{"compound": "pyrite-type nickel diselenide", "system": "(100) surface", "method": "r²SCAN+rVV10", "specific surface energy [J/m2]": 0.6}
{"compound": "sodium lutetium sulfide (NaLuS2)", "space_group": "R-3m", "expt.": "volume = 21.49 Å³/atom (293 K, diffraction)", "method": "DFT-r2SCAN", "volume [Å³ per atom]": 22}
{"compound": "CuScO2 grown at 1100 °C (anion share 1, Cu share 1) with Mg at a doping level of 10^19.85 cm⁻³", "method": "HSE06 defect energies in mass-action equilibrium", "dopant chemical potential relative to saturation [eV]": -0.166}
{"compound": "Er4Pt3", "space_group": "R-3m", "system": "(01-15) surface", "method": "DFT-r2SCAN", "specific surface energy [J/m2]": 1.1}
{"compound": "TiNb5B6S6", "space_group": "P31m", "system": "compare: mixture", "method": "RPBE", "electronic band gap from the Hammer–Hansen–Nørskov (RPBE) functional [eV]": 0.00}
{"compound": "MoS2:Nb (N_Nb = 10^19.5 cm⁻³, T_growth = 1100 °C, anion share = 0.7)", "method": "Our DFT code (r²SCAN)", "base-10 logarithm of the hole concentration per cm³": 19.04, "acceptor transition level relative to the VBM [eV]": 0.0980, "dopant chemical potential relative to saturation [eV]": -0.844}
{"compound": "Rb2ThF6", "space_group": "Immm", "method": "DFT-r2SCAN", "net magnetization [μB per atom]": 0.0}
{"compound": "TbPtP", "space_group": "P-6m2", "method": "DFT-r2SCAN", "crystallographic density Dx [g/cm3]": 11.17, "energy above the convex hull of competing phases [meV atom⁻¹]": -77, "DOS at EF [per eV per atom]": 0.37}
{"compound": "HoIrSi3", "space_group": "I4mm", "method": "DFT-r2SCAN", "crystallographic density Dx [g/cm3]": 8.68, "DOS at EF [per eV per atom]": 0.25}
{"compound": "BAs with 10% BP, doped with 10^19.78 cm⁻³ Be, grown at 900 °C with anion share 0.25 and 10^−3 bar of hydrogen, annealed at 575 °C", "method": "VASP (PBEsol with hybrid band edges)", "remark": "in holes, at the solubility limit", "log10 of the doping limit per cubic centimeter": 19.15}
{"compound": "orthorhombic samarium cobaltite", "method": "DFT-r2SCAN", "K0 [GPa]": 209}
{"compound": "ThRhC2", "space_group": "Amm2", "method": "DFT-PBEsol", "net magnetization [μB per atom]": 0.0}